HSE gives BaCu2O2 [I41/amd] a calculated band gap of 2.6 eV.
HSE predicts that ordered In0.5Ga1.5O3 [Cm] has a calculated band gap of 3.4 eV. As measured, In0.5Ga1.5O3 (alloy, monoclinic beta-Ga2O3 type (dominant), C2/m) has a band gap of 4.55 eV (film).
HSE predicts that MnUO4 [Cmmm] has a calculated band gap of 2.3 eV.
HSE predicts that Li2MgCl4 [Imma] has a calculated band gap of 6.9 eV.
HSE gives Zn2TiON2 [Cmc21] a calculated band gap of 3.4 eV.
HSE gives Sb3AsTe3 [P21/m] a calculated band gap of 0.0 eV.
r²SCAN predicts that GaNb3O9 [C2/c] has a calculated band gap of 3.9 eV.
HSE predicts that Cd2Ge2As3P [C2] has a calculated band gap of 0.8 eV.
HSE gives Li2Cd3O4 [C2/m] a calculated band gap of 1.6 eV.
HSE predicts that CuCrSnSe4 [Imma] has a calculated band gap of 0.6 eV. Measurements on CuCrSnSe4 (cubic, Fd-3m) find a band gap of 0.5 eV.
HSE gives Ba3In2O5F2 [I4/mmm] a calculated band gap of 3.2 eV.
r²SCAN gives Cu2AlBS4 [I-4] a calculated band gap of 2.1 eV.